First-principles data

MACE-MPA-0 (machine-learned potential) gives the Cr-Pt-Pb compound CrPt6Pb (space group P4/mmm) (remark: without LO-TO splitting) a top zone-centre optical mode of 204 cm^-1.

HSE06 hybrid DFT gives VNi2Se6 (space group C2/m) (on the lattice of VNi2Te6) (remark: doubtful: the cells may be in different spin or electronic states, so their differences needn't come from the stated change) a total magnetic moment per atom of 0.11 Bohr magnetons per atom.

DFT (PBEsol) predicts that Hg7S5SeTe (space group R3m) has a volume per atom of 27.2 A^3/atom.

In the lab, unstrained Ru2B3 (P63/mmc) shows a volume of 9.36 Å³/atom (diffraction). PET-MAD-S 1.6 (machine-learned potential) gives Ru2B3 (space group P63/mmc) (-1% biaxial strain in the (11-20) plane) a volume per atom of 9.3 A^3/atom.